Calculated properties

At the rev-vdW-DF2 level, S2Se2Te2Zr3 in P3m1 (P3m1 ordered phase, 26% dissimilar pairs) shows a near-Fermi-level density of states (DOS, window half-width ≈ 0.4 eV) of 0.546 states/eV per atom.
At the HSE06+D3 level, C10H6Cl2N2S2 in P-1 (at a pressure of 4 GPa) shows a cell volume per atom of 10.6 Å³/atom. As measured, C10H6Cl2N2S2 (P-1) at ambient pressure has a volume of 12.72 Å³/atom (153 K, diffraction).